Calculated properties

crystal, symmetry, case, theory, volume [Å³ per atom], observed
germanium diselenide, No. 152, -, r²SCAN-L, 27, -
TaNbSb2, Pmm2, -, HSE, 21, -
iron palladium, No. 70, -, BEEF-vdW, 14, -
Mg2Sc2Ni, No. 139, -, MACE-MPA-0 (machine-learned potential), 20, -
Hf2TiS5Se, No. 8, -, r²SCAN+D3(BJ), 22, -
InGa4AlP6, No. 156, -, GGA-PBEsol, 21, -
ordered Sr0.5Ca0.5Br2, No. 65, -, r²SCAN+SOC, 36, -
alpha-Al4SiC4, -, -, PBE0, 11, "volume = 11.20 Å³/atom (298 K, diffraction)"
Nb2Rh2BiSb, No. 115, -, GGA-PBEsol, 20, -
strontium carbonate, No. 160, uniaxial strain ε = -0.75% along [0001], PBE0-1/3, 13, unstrained SrCO3 (Pnma): volume = 12.95 Å³/atom (diffraction)
KYSSe, No. 160, -, LAK, 28, -
ordered Mg0.75Zn0.25O, No. 187, pressurized to 3 GPa, WC, 11, -
BaRhGe3, No. 42, -, MACE-MPA-0 (machine-learned potential), 22, -
Hf3Se5Te, No. 156, -, r²SCAN+D3(BJ), 26, -
SrZn2GaSi, No. 107, uniaxial strain ε = +1.6% along [100], r²SCAN+D4, 19, -
alpha-yttrium dicarbide, -, -, OFR2, 14, volume = 13.95 Å³/atom (diffraction)
InAl2N3, No. 156, pressurized to 3 GPa, PET-OMAD-S (machine-learned potential), 12, -
ordered Mg0.5Cd0.25Zn0.25Se, No. 160, -, SevenNet-l3i5 (machine-learned potential), 27, -
ordered Cd0.75Zn0.25Se0.625Te0.375, No. 156, -, PET-OMat-S+D3(BJ) (machine-learned potential), 29, -
MgTi2O4, No. 227, +3% biaxial strain parallel to (110), GGA-PBEsol, 11, -
La2Cd4Zn2GaSn, No. 21, -, HSE03, 24, -
Rb2CuAuC4, No. 47, pressurized to 0.5 GPa, MACE-MPA-0 (machine-learned potential), 25, -
SnSi3CGe3, No. 160, -, HSE, 20, -
RbScF2Br2, No. 123, -, BEEF-vdW, 27, -
AgYSn2, No. 123, -, PET-MAD-S 1.6 (machine-learned potential), 23, -
MgLaCuP2, No. 156, -, r²SCAN, 21, -
AgCuIn2Te4, No. 82, pressurized to 4 GPa, HSE, 30, -
scandium monoselenide, No. 194, -, r²SCAN-L, 21, ScSe (Fm-3m): volume = 20.09 Å³/atom (diffraction)
Ti4AlN2S, No. 187, -, WC, 13, -
Ag4CuAu3P4, I-42m, -, GGA-PBEsol, 17, -
TaAu, No. 129, -, DFT-LDA, 17, -
ZnCd2Al3Bi3Te3, No. 8, -, r²SCAN, 32, -